Simulation summary

| Compound | Symmetry | System | Theory | Theoretical minimum direct band gap [eV] | measured |
|---|---|---|---|---|---|
| alpha-V2O5(010) slab | Pmmn | 17.3 Å thick | PBE+U | 1.774 | bulk V2O5 (Pmmn): smallest direct gap = 2.3 eV (powder, diffuse reflectance) |
| dibasic lead sulfate (Pb3SO6) | P21/m | isolated sheet, 1L nanosheet | rev-vdW-DF2 | 2.858 | - |